{"formula": "Na3SbS4", "sg": "I-43m, No. 217", "xc": "PBEsol", "static dielectric constant κ": 12.9}
{"formula": "BSb", "sg": "F-43m, No. 216", "xc": "LDA", "static dielectric constant κ": 11.6}
{"formula": "elpasolite Cs2LiLaCl6", "case": "+1.5% shear strain between [001] and [110]", "xc": "PBEsol", "static dielectric constant κ": 11.4}
{"formula": "WZ AlAs", "case": "+3% biaxial strain in the (0001) plane", "xc": "PBEsol", "remark": "doubtful", "static dielectric constant κ": 12.1, "experiment": "unstrained AlAs (zincblende, F-43m): static permittivity 10.06"}
{"formula": "ordered Mg0.75Zn0.25O", "sg": "Pm-3m, No. 221", "case": "at 15 GPa", "xc": "r2SCAN", "static dielectric constant κ": 9.7}
{"formula": "ordered AlP0.75As0.25", "sg": "I-42m, No. 121", "xc": "PBEsol", "static dielectric constant κ": 10.8}
{"formula": "strontiofluorite (SrF2)", "xc": "LDA", "static dielectric constant κ": 6.5, "experiment": "static permittivity 6.5 (300 K, at 500 Hz-100 GHz)"}
{"formula": "rock-salt CaS", "xc": "PBE", "static dielectric constant κ": 12.1, "experiment": "static permittivity 9.3"}
{"formula": "GeZrO4", "sg": "Cmmm, No. 65", "case": "+1% uniaxial strain along [010]", "xc": "PBEsol", "static dielectric constant κ": 25.8}
{"formula": "ordered BaTe0.75Se0.25", "sg": "Pm-3m, No. 221", "xc": "PBEsol", "static dielectric constant κ": 15.5}
{"formula": "ordered Hf0.5Zr0.5S2", "sg": "P21/m, No. 11", "xc": "PBE", "remark": "doubtful", "static dielectric constant κ": 18.6}
{"formula": "BiSbO4", "sg": "Cmmm", "case": "+1.6% uniaxial strain along [010]", "xc": "PBE", "static dielectric constant κ": 27.0, "experiment": "unstrained BiSbO4 (C2/c): static permittivity 20.1 (powder, dielectric measurement at 1 MHz)"}
{"formula": "anatase-type SnO2", "case": "+2.4% biaxial strain in the (001) plane, other dimensions held", "xc": "revPBE+D3(BJ)", "static dielectric constant κ": 11.1, "experiment": "unstrained SnO2 (cassiterite, P42/mnm): static permittivity 14 (natural mineral, dielectric-liquid separation method)"}
{"formula": "Mg2SiGeO6", "sg": "R3, No. 146", "case": "+1.5% biaxial strain in the (0001) plane, other dimensions held", "xc": "LDA", "static dielectric constant κ": 10.3}
{"formula": "InGaAlP3", "sg": "P3m1, No. 156", "case": "-1% biaxial strain in the (0001) plane", "xc": "PBEsol", "remark": "doubtful", "static dielectric constant κ": 12.3}
{"formula": "w-BN", "sg": "P63mc", "case": "-1% uniaxial strain along [1-100]", "xc": "LDA", "static dielectric constant κ": 6.6, "experiment": "unstrained BN (phase not stated): static permittivity 7.1"}
{"formula": "MgH4O2Cl2", "sg": "C2/m, No. 12", "case": "+2.25% shear strain between [001] and [010]", "xc": "PBE", "static dielectric constant κ": 5.4}
{"formula": "wurtzite AlP", "case": "on the lattice of GaP", "xc": "PBE", "static dielectric constant κ": 10.5, "experiment": "unstrained AlP (F-43m): static permittivity 9.83"}
{"formula": "elpasolite (K2NaAlF6)", "case": "+1% biaxial strain in the (111) plane", "xc": "PBEsol", "static dielectric constant κ": 7.8}
{"formula": "Ga2AlAs3", "sg": "P3m1", "xc": "PBEsol", "remark": "doubtful", "static dielectric constant κ": 15.1}
{"formula": "ordered Sc0.5In0.5N", "sg": "P3m1, No. 156", "xc": "PBEsol", "static dielectric constant κ": 42.6}
{"formula": "wurtzite GaP", "sg": "P63mc", "case": "+1.8% shear strain between [0001] and [11-20]", "xc": "PBEsol", "remark": "doubtful", "static dielectric constant κ": 12.3, "experiment": "unstrained GaP (cubic, F-43m): static permittivity 11.1"}
{"formula": "ordered Mg0.5Cd0.5S", "sg": "P3m1, No. 156", "case": "-1% uniaxial strain along [1-100]", "xc": "PBE", "static dielectric constant κ": 8.1}
{"formula": "CsLiWO4", "sg": "I-4, No. 82", "xc": "PBE", "static dielectric constant κ": 6.3}
{"formula": "beta-NaS", "sg": "P63/mmc, No. 194", "xc": "PBE", "remark": "doubtful", "static dielectric constant κ": 8.1}
{"formula": "C", "sg": "Fd-3m, No. 227", "case": "-1.5% biaxial strain in the (001) plane", "xc": "PBE+D4", "static dielectric constant κ": 5.8, "experiment": "unstrained C (diamond, Fd-3m): static permittivity 5.7 (CVD)"}
{"formula": "hexagonal LiIO3", "case": "+1% uniaxial strain along [0001]", "xc": "PBEsol", "static dielectric constant κ": 8.8, "experiment": "unstrained LiIO3 (P63): static permittivity 6.6 (for longitudinal-wave transducer element)"}
{"formula": "CaCO3", "sg": "Ama2", "xc": "PBE", "static dielectric constant κ": 8.4, "experiment": "CaCO3 (calcite, R-3c): static permittivity 8 (300 K)"}
{"formula": "Sr2HfZrO6", "sg": "I4/m, No. 87", "xc": "PBEsol", "static dielectric constant κ": 40.7}
{"formula": "ZrO2", "sg": "P42/nmc, No. 137", "xc": "PBEsol", "static dielectric constant κ": 50.0, "experiment": "static permittivity 26 (tetragonal, ceramic, 298 K, at 100 kHz)"}
{"formula": "rutile HfO2", "sg": "P42/mnm, No. 136", "case": "-3% uniaxial strain along [100], other dimensions held", "xc": "PBEsol", "static dielectric constant κ": 24.6, "experiment": "unstrained HfO2 (phase not stated): static permittivity 25 (298 K)"}
{"formula": "GeSi3O8", "sg": "Immm", "case": "+1.5% biaxial strain in the (001) plane", "xc": "PBEsol", "static dielectric constant κ": 12.4}